Calculated properties

PbSi5Ge6 (P3m1) was studied in DFT (PBE) (remark: doubtful), where its electronic DOS in a window of about ±0.4 eV centered on the Fermi energy equals 0.121 states/eV per atom.
Within HSE06@PBE, SiO2 (P6222) is found to have a computed electronic band gap of 7.46 eV. In the lab, SiO2 (hexagonal, P3121) shows a band gap of 8.9 eV (direct).
cubic HfO<sub>2</sub> (Fm-3m, no. 225) was studied in PBE+rVV10L, where its electron effective mass m* equals 0.83 m_0.
Within DFT (PBEsol), hexagonal InGaO<sub>3</sub> is found to have a cell volume per atom of 11.6 Å³ per atom. Measurements on InGaO3 (P63/mmc) find a volume of 11.42 Å³/atom (diffraction).
InAlHf2O6 (P4/mmm) was studied in DFT (r2SCAN), where its electronic DOS in a window of about ±0.2 eV centered on the Fermi energy equals 0.046 states/eV per atom.
Ge2 Si3 Sn1 (P3m1, no. 156) (under uniaxial strain of +2% in the [1-100] direction) was studied in DFT (PBE), where its cell volume per atom equals 24.1 Å³ per atom.
LaMnFeGe2 (I-4m2) (+4.5% uniaxial strain along [110]) was studied in DFT (PBE) (remark: doubtful), where its cell volume per atom equals 18.6 Å³ per atom.
Within GFN1-xTB (tight binding), rock-salt InAs (Fm-3m) is found to have a cell volume per atom of 19.5 Å³ per atom. As measured, InAs (F-43m) has a volume of 27.79 Å³/atom (diffraction).
Within DFT (PBEsol), fluorite-type CoSi2 (Fm-3m) (-0.5% uniaxial strain along [111]) is found to have an electronic DOS in a window of about ±0.2 eV centered on the Fermi energy of 0.337 states/eV per atom, an average v<sub>F</sub> of 7.606 10⁵ m/s, an elastic strain energy of 0.259 meV per atom and a uniaxial stress (tension positive) of -1.286 GPa.
Within PBE+D3, inverse perovskite Ba<sub>3</sub>PbO (Pm-3m, no. 221) (remark: doubtful) is found to have a cell volume per atom of 33.5 Å³ per atom. When it is measured, the volume is 32.54 Å³/atom (diffraction).
Within mBJ, Cd2 Hf1 O6 Pb1 (I4/m, no. 87) is found to have a m<sub>h</sub>* (harmonic average over directions) of 3.172 m_0.
Within DFT (r2SCAN), C6 Mo3 Nb1 W2 (P3m1, no. 156) is found to have a lattice parameter a of 2.935 Å, a unit-cell edge length c of 17.04 Å, a theoretical density of 10.72 g/cc and a ⟨d<sub>NN</sub>⟩ of 2.195 Å.
Within HSE06@PBE, Mg1 Nb2 O6 (Pbcn, no. 60) is found to have a computed electronic band gap of 5.64 eV. Experiment gives it an optical gap of 4.2 eV (single crystal, 15 K, optical absorption edge).
Within rigid-ion Morse (force field), O6 Si2 Sn1 (C2, no. 5) is found to have a cell volume per atom of 14.8 Å³ per atom.
Within DFT (PBE), ordered PbZr<sub>0.5</sub>Ti<sub>0.5</sub>O<sub>3</sub> (I4mm, no. 107) is found to have a computed lowest direct bandgap of 2.601 eV.
Within PBE+D3(BJ), S1 Se1 Sn1 (P-3m1, no. 164) ((0001) in-plane biaxial strain of +1.5%) is found to have a frequency of the lowest Γ-point optical mode (negative values denote imaginary frequencies) of 29.43 1/cm.